Calculated properties

| crystal | space group | system | method | remark | result | experiment |
|---|---|---|---|---|---|---|
| trigonal Bi2Zn2KRb | P-3m1, no. 164 | - | PBEsol | - | arithmetic mean of the Voigt and Reuss shear moduli 14.97 GPa; VRH-averaged elastic modulus E 37.04 GPa; C11 67.63 GPa; C12 26.38 GPa; C13 6.81 GPa; C33 26.73 GPa | - |
| cubic ErMg3 | Fm-3m, no. 225 | - | r2SCAN | without LO-TO splitting | maximum zone-center phonon frequency (no LO-TO splitting) 241 cm^-1 | - |
| monoclinic Ga3InSb3As | Pm, no. 6 | - | r2SCAN | doubtful: the gap is so narrow that the bands may be inverted | average electron effective mass 0.03 m0 | - |
| trigonal TlCdRbCl6 | P312, no. 149 | at the lattice parameters of CsCdTlCl6 | HSE06 | without LO-TO splitting | maximum zone-center phonon frequency (no LO-TO splitting) 246 cm^-1 | - |
| tetragonal TiZrSi | I4/mmm, no. 139 | - | PET-OMat-S (machine-learned potential) | - | average volume per atom 17.6 Å³ per atom | - |
| monoclinic BiSbSeTe2 | P2/m, no. 10 | under uniaxial strain of +0.75% in the [010] direction | r2SCAN+rVV10 | - | average volume per atom 32.1 Å³ per atom | - |
| tetragonal Ca2LiNSe | P4/mmm, no. 123 | at the lattice parameters of LiCa2NTe | HSE06 | - | theoretical energy band gap 1.89 eV | - |
| orthorhombic Ga5As3Se3 | Pmm2, no. 25 | at the lattice parameters of Ga5P3Se3 | DD-r2SCANH | - | theoretical minimum direct energy gap 1.812 eV | unstrained Ga2.5As1.5Se1.5 (alloy, sphalerite, F-43m): band gap 1.6 eV (conductivity and Hall vs temperature) |
| monoclinic BiSbV2O8 | P2, no. 3 | - | r2SCAN | - | theoretical minimum direct energy gap 2.727 eV | - |
| RhNi2Al3 | P-3m1 | - | vdW-DF3-opt1 | - | average volume per atom 12.5 Å³ per atom | - |
| SrSc2O4 | Pnma | - | RS-DDH | - | theoretical energy band gap 5.85 eV | - |
| tetragonal Pd5TiP | P4/mmm, no. 123 | - | PET-OMat-S (machine-learned potential) | - | heat of formation -0.62 eV/atom | - |
| rhombohedral Hf3S3Se2Te | R3, no. 146 | - | optB88-vdW | - | average electron effective mass 0.56 m0 | - |
| BaSrBi2S5 | Cm | +2.4% shear strain between [100] and [010] | DD-r2SCANH | - | theoretical minimum direct energy gap 2.258 eV | - |
| YAl2N3 | Cmc21 | - | HSE06 | - | theoretical energy band gap 3.38 eV | - |
| AlN | F-43m | -3% uniaxial strain along [110] | CHGNet 0.3.0 (machine-learned potential) | - | average volume per atom 10.5 Å³ per atom | unstrained AlN (P63mc): volume 10.43 Å³/atom (diffraction) |
| orthorhombic CuPt2Ta | Pmmm, no. 47 | - | r2SCAN | - | lowest Γ-point phonon frequency excluding acoustic modes (imaginary reported as negative) 101.7 cm^-1 | - |
| orthorhombic Pd2Nb | Immm, no. 71 | (100) in-plane biaxial strain of -3%, no out-of-plane cell relaxation | LDA | - | average DOS within approximately ±0.2 eV of the Fermi level 0.592 states/eV per atom; ⟨v_F⟩ 5.419 10⁵ m/s | - |
| orthorhombic Cd2BaS3 | Immm, no. 71 | at the lattice parameters of BaSr2S3 | r2SCAN | - | lowest Γ-point phonon frequency excluding acoustic modes (imaginary reported as negative) -156.8 cm^-1 | - |
| GaNbO4 | I-4m2 | - | TASK | - | theoretical energy band gap 2.62 eV | - |
| rhombohedral AgBa2NaBr6 | R3, no. 146 | at a pressure of 2 GPa | r2SCAN | - | lowest Γ-point phonon frequency excluding acoustic modes (imaginary reported as negative) 14.78 cm^-1; ε_∞ (isotropic average) 3.510; long-wavelength index of refraction (isotropic average) 1.874; optical anisotropy Δn (n_e − n_o) -0.049 | - |
| hexagonal TiB2 | - | - | optB86b-vdW | without LO-TO splitting | maximum zone-center phonon frequency (no LO-TO splitting) 883 cm^-1 | - |
| monoclinic VHfSe2Te2 | P2/m, no. 10 | - | rVV10 | - | magnetic moment 0.21 μB/atom | - |
| NaAgGa2O4 | R-3m | 2 + 2 superlattice | HSE06 | - | median of the optical transition energies 7.712 eV | - |